Calculated properties

## HgCd<sub>4</sub>Te<sub>5</sub> (R3m, rhombohedral), (11-20)-oriented surface, film 6.9 angstroms in thickness
PBEsol results
theoretical smallest direct gap: 1.297 eV
observed: bulk HgCd4Te5 (alloy, F-43m): band gap = 1.05 eV (300 K, optical transmission)

## β-antimony(III,V) oxide, (001)-oriented surface, film 14.3 angstroms in thickness
rev-vdW-DF2 results
work function: 6.53 eV

## NbTi<sub>3</sub>Zr<sub>2</sub> (P-6m2, hexagonal)
r²SCAN results
volume: 19.1 Å³ per atom

## PbS (P63mc)
PET-OMAD-S (machine-learned potential) results
volume: 26.1 Å³ per atom
observed: PbS (Fm-3m): volume = 26.15 Å³/atom (diffraction)

## silver pertechnetate (AgTcO<sub>4</sub>) (I4<sub>1</sub>/a, tetragonal), (001)-oriented surface, film 11.1 angstroms in thickness
LDA results
theoretical band gap: 1.04 eV

## GaAlP<sub>2</sub> (P-4m2, tetragonal), neutral H interstitial (H<sub>i</sub>), 32-atom supercell
PBE results
largest shift of a host atom: 0.460 Å

## L12 FePd<sub>3</sub>, (111)-oriented surface, film 8.8 angstroms in thickness
PBEsol results
surface energy: 1.74 J/m²

## Mo12IrRhNi2 (Fm-3)
r²SCAN results
density of states within about 0.4 eV of the Fermi level: 1.097 states/eV per atom

## ZnCdSe<sub>2</sub> (P3m1, trigonal), I substitutional on Se (I<sub>Se</sub>) (next to 3 Cd and 1 Zn), on 1 of 18 sublattice sites
PBE+D3(BJ) results
remark: doubtful: it includes the strain energy of another functional's geometry
substitution energy: 1.03 eV

## Na3VO4 (I-42m), Mo substituting for V, 1 in 4
PBEsol results
substitution energy: 2.93 eV

## AlCo<sub>2</sub>Fe<sub>3</sub> (P4/mmm, tetragonal), neutral C interstitial (C<sub>i</sub>), pure-element reservoirs, 24-atom supercell
revPBE results
remark: doubtful: it includes the strain energy of another functional's geometry
formation energy: 1.64 eV

## Al2PAs (R3m), neutral P-on-Al antisite (next to 3 As and 1 P), 28-atom cell, from the pure elements
PBE results
remark: doubtful: it includes the strain energy of another functional's geometry
formation energy: 2.82 eV